Calculated properties

Within r²SCAN, the cobalt oxide CoO₂ [I4₁/amd, #141] is found to have a mean atomic volume of 9 Å^3/atom. Experimentally, CoO2 (Cm) has a volume of 10.12 Å³/atom (diffraction).
Within r²SCAN+U, the rubidium actinium vanadium oxide RbAcV₂O₆ [P4/mmm, #123] is found to have a calculated energy gap of 0.6 eV.
Within r²SCAN+rVV10, Tl₂IBr [P4/mmm, #123] is found to have a total magnetic moment per atom of 0.0 μB per atom.
Within r²SCAN+U, LiCuFeF6 [Pc] is found to have a ΔE_f of -2.5 eV per atom.
Within GGA-PBE, CsPb [C2/c] is found to have a total magnetic moment per atom of 0.0 μB per atom.
URuGa intermetallic [P-62m, #189] (without spin polarization) was studied in r²SCAN, where its ΔE_f equals -0.3 eV per atom.
Within HSE, the rubidium sodium praseodymium arsenide Rb₂NaPrAs₂ [P-4m2, #115] (remark: 4f levels left out) is found to have a calculated energy gap of 1.9 eV.
LiLa intermetallic [Pm-3m, #221] was studied in r²SCAN, where its mean atomic volume equals 30 Å^3/atom.
ScIr₂Al intermetallic [Fm-3m, #225] was studied in r²SCAN, where its calculated energy gap equals 0.0 eV.
Na2CoCl4 [Pnma] was studied in r²SCAN+U (remark: the magnetic order is undecided), where its maximum on-site magnetic moment equals 2.59 μ_B, its magnetisation μ_0M equals 0.00 T and its FM stabilisation energy against the most favourable competing order equals 0.0 meV per magnetic atom.
Within r²SCANh, the sodium tungsten oxide Na₂WO₄ [Fd-3m, #227] is found to have a calculated E_g^dir of 6.67 eV, a calculated electronic band gap E_g with SOC included of 6.65 eV, a density ρ of 5.23 g/cm³ and an energy above the convex hull of competing phases of -78 meV atom⁻¹.
Mg₃Pd intermetallic [Fm-3m, #225] was studied in GGA-PBE, where its rigidity modulus equals 22 GPa and its elastic modulus equals 60 GPa.